Computed values

- ordered Cd0.5Zn0.5O (P-6m2): PBE elastic modulus C44 41.64 GPa
- ThAu2 (P6/mmm), at 3 GPa: PBEsol electronic density of states near the Fermi level (within about 0.2 eV) 0.593 states/eV per atom, average electron speed at the Fermi level 5.029 10⁵ m/s
- hcp rhodium: PBEsol electronic density of states near the Fermi level (within about 0.2 eV) 1.645 states/eV per atom
- BST50 (BaSrTi2O6) (R3m): PBEsol theoretical min. direct gap 2.129 eV [expt.: BaSrTi2O6 (alloy, Pm-3m): smallest direct gap = 3.96 eV (film, optical transmittance)]
- Ba4CdO5 (I4/mmm): PBE crystallographic density D_x 5.920 g/cm³, nearest-neighbor distance averaged over all atoms 2.499 Å, a-axis lattice constant 3.922 Å, unit-cell edge length c 27.05 Å, mean Cd-site bond distance (CN = 2) 2.311 Å
- ordered Sn0.5Ge0.5O2 (I41md), (001) in-plane biaxial strain of +3%: PBE theoretical min. direct gap 0.717 eV
- zinc-blende cadmium telluride (F-43m), +3% biaxial strain in (111), no Poisson relaxation: bond-order (force field) (remark: without LO-TO splitting) maximum zone-center phonon frequency (no LO-TO splitting) 173 cm-1 [expt.: unstrained CdTe (F-43m): highest zone-centre phonon = 141 cm⁻¹ (Raman scattering)]
- CsTlCl3 (Fm-3m), -1% uniaxial strain along [111]: HSE06@PBE theoretical VBM–CBM gap 1.65 eV [expt.: unstrained CsTlCl3 (perovskite): optical gap = 2.5 eV (approximate value)]